Simulation summary

[PBE+D3] BaCuB₂O₅ (space group C2) (remark: of the electrons alone, at long wavelengths): refractive index = 2.01, birefringence = 0.537
[PBE0] spinel iron chromite: lattice constant a = 8.368 Å; vs lab value: a = 8.361 Å (spinel)
[r2SCAN+D3] CrOCl (chromium(III) oxychloride) (space group Pmmn): formation energy = -2.04 eV/atom; vs lab value: formation enthalpy = -566.47 kJ/mol (298 K)
[rev-vdW-DF2] antifluorite lithium selenide (space group Fm-3m): volume = 17.8 Å³/atom; vs lab value: volume = 18.05 Å³/atom (diffraction)